[DFT (PBEsol)] In4Ga3Sb3As4 (space group R3m): formation energy = -0.13 eV/atom
[r2SCAN+rVV10] SnBi4S7 (space group P-3m1): atomic volume = 25.8 Å3/atom
[HSE06 hybrid DFT] Pd4InGaAl4 (space group C2/m), under 6 GPa pressure: calculated energy gap = 0.00 eV
[HSE12s] Fe4Co2Al3Si3 (space group Imm2): atomic volume = 10.3 Å3/atom
[mBJ] InAlP2 (space group P-4m2), (001) plane strained biaxially by +1%: calculated min. direct gap = 2.497 eV [experiment: Al0.5In0.5P (alloy, F-43m): smallest direct gap = 2.69 eV (film, 5 K)]
[PET-OMat-S (machine-learned potential)] B7N6P (space group R3m) (remark: without LO-TO splitting): highest Γ-point phonon frequency = 1201 1/cm
[rev-vdW-DF2] InPd (space group P63/mmc): formation energy = -0.39 eV/atom [experiment: InPd (Pm-3m): formation enthalpy = -122.8 kJ/mol (powder, 320 K, liquid-tin solution calorimetry)]
[DFT-LDA] rhombohedral BiAlO3: atomic volume = 10.6 Å3/atom
[DFT (PBEsol)] GaAl3N4 (space group P-4m2): calculated min. direct gap = 3.240 eV [experiment: Al0.75Ga0.25N (alloy, wurtzite, P63mc): band gap = 5.25 eV (film, 300 K, deep-UV photoluminescence)]
[HSE06 hybrid DFT] YPdAl2 (space group Cmcm): N(E) within ~0.2 eV of E_F = 0.363 states/eV per atom
[HISS] rubidium tetrachlorochromate(II) (Rb2CrCl4) (space group I4/mmm): atomic volume = 29.8 Å3/atom [experiment: volume = 29.78 Å³/atom (diffraction)]
[DFT (PBEsol)] LaInS2 (space group R-3m): formation energy = -1.41 eV/atom
[DFT (PBEsol)] Ba2RuAlO6 (space group Fm-3m) (remark: not the ground state): elastic modulus C44 = 124.1 GPa, maximum local spin moment = 1.460 μ_B, Poisson's ratio ν_H in the Hill approximation = 0.256, longitudinal wave speed c_L in a polycrystal = 6.674 km/s, transverse elastic wave velocity in the polycrystal = 3.821 km/s, Debye characteristic temperature from elastic data = 550.7 K
[r2SCAN meta-GGA] Cs2CrF5 (space group P4/mmm): atomic volume = 21.5 Å3/atom
[DFT (PBEsol)] InAl4Sb5 (space group I-4): atomic volume = 30.1 Å3/atom
[PET-OMat-S (machine-learned potential)] Cs5CuSbAs (space group R3m): largest normal-mode wavenumber at the simulation cell's Brillouin-zone center = 229.8 1/cm, mixing energy relative to Cs5CuSb2 and Cs5CuAs2 in the R-3m structure = -0.332 meV atom⁻¹
[r2SCAN meta-GGA] cristobalite-type germanium dioxide (space group P4_12_12), (100) plane strained biaxially by -1%: calculated min. direct gap = 4.195 eV [experiment: unstrained GeO2 (rutile, P42/mnm): band gap = 4.68 eV]
[HSE06 hybrid DFT] MgCd3SSe3 (space group R3m), (0001) plane strained biaxially by +1%: calculated energy gap = 1.84 eV
[r2SCAN+D3(BJ)] CaGa2SiN4 (space group I-42m), under 6 GPa pressure: static dielectric constant ε_0 = 11.1
[N12] LuTaSe4 (space group C2/c): formation energy = -0.93 eV/atom
[PET-OMAD-S (machine-learned potential)] K2SeS (space group P6_3mc): formation energy = -0.93 eV/atom
[r2SCAN meta-GGA] Nb2MoPt (space group Fm-3m): formation energy = -0.24 eV/atom
[DFT (PBEsol)] LaYCN2O2 (space group P3m1): bulk modulus K = 116 GPa
[DFT (PBEsol)] RhSc3S6 (space group R-3): Debye characteristic temperature from elastic data = 435.4 K